CdMnSe₂ (cadmium manganese selenide) [R-3m, No. 166], -2.4% biaxial strain parallel to (0001) / PBEsol / out-of-plane strain ε⊥ for the (0001) orientation 2.471 %
ordered In₀.₇₅Ga₀.₂₅Te₀.₅Se₀.₅ [Cm, No. 8], -1% uniaxial strain parallel to [100] / PBE+D3(BJ) / a 17.09 Å / unit-cell edge length b 4.105 Å / c lattice constant 7.124 Å / ρ 5.568 g cm⁻³ / mean nearest-neighbor separation 2.651 Å / minimum first-shell distance around Te 2.691 Å
PtS [P42/mmc], +2% biaxial strain in the (001) plane, other dimensions held / PBEsol / total energy per atom referenced to zero strain 11.90 meV per atom / average in-plane stress (σxx + σyy)/2 (tensile > 0) 5.077 GPa
Ag₃NbSe₄ (silver niobium selenide) [P-43m, No. 215] / PBE / theoretical Eg 1.4 eV
Cs2AgAlF6 [Fm-3m] / LDA / me* 0.52 mₑ
TaAsCl, sheet, +0.8% uniaxial strain along a shortest lattice vector / PBEsol (remark: doubtful: the cells may differ in a second way, such as a distortion that only some of them made, so their differences needn't come from the stated change; without LO-TO splitting) / top zone-centre optical mode 313 cm^-1
NbRu₃O₈ (niobium ruthenium oxide) [Cmmm, No. 65], -3% uniaxial strain parallel to [100] / LDA / near-Fermi-level density of states (DOS, window half-width ≈ 0.4 eV) 0.584 states/eV per atom
quartz (SiO₂) [P3₂21, No. 154] / RPBE / atomic volume 14 A^3/atom; vs expt.: volume = 12.55 Å³/atom (diffraction)